DFT results

* LiBO<sub>2</sub> (P2<sub>1</sub>/c, #14): DFT-r2SCAN calculated density 2.23 g/cc, decomposition energy (negative if stable) 38 meV per atom, crystal binding energy relative to isolated atoms 5.89 eV per atom; vs measured: density = 2.18 g/cm³
* KNi<sub>3</sub>P<sub>2</sub> (P-3m1, #164): DFT-r2SCAN net spin moment 0.00 Bohr magnetons per atom
* Ca<sub>2</sub>CdAs<sub>2</sub> (Cmc2<sub>1</sub>, #36): HSEsol calculated smallest direct gap 1.58 eV, calculated density 4.58 g/cc, decomposition energy (negative if stable) -51 meV per atom; vs measured: band gap = 1.0 eV (UV/vis absorption)
* Ba<sub>2</sub>LaI<sub>7</sub> (R-3m, #166): DFT-r2SCAN atomic volume 75.2 Å³/atom
* high-temperature monoclinic BiPO<sub>4</sub>: DFT-PBE formation energy per atom -1.92 eV per atom; vs measured: BiPO4 (monoclinic, P21/c): formation enthalpy = -1173 kJ/mol
* Ba<sub>2</sub>Sb (I-42d, #122): r2SCAN+rVV10 net spin moment 0.00 Bohr magnetons per atom
* LiBF<sub>4</sub> (P3<sub>1</sub>21, #152): DFT-PBE net spin moment 0.00 Bohr magnetons per atom
* Lu<sub>3</sub>GaO<sub>6</sub> (Cmc2<sub>1</sub>, #36): DFT-r2SCAN formation energy per atom -3.42 eV per atom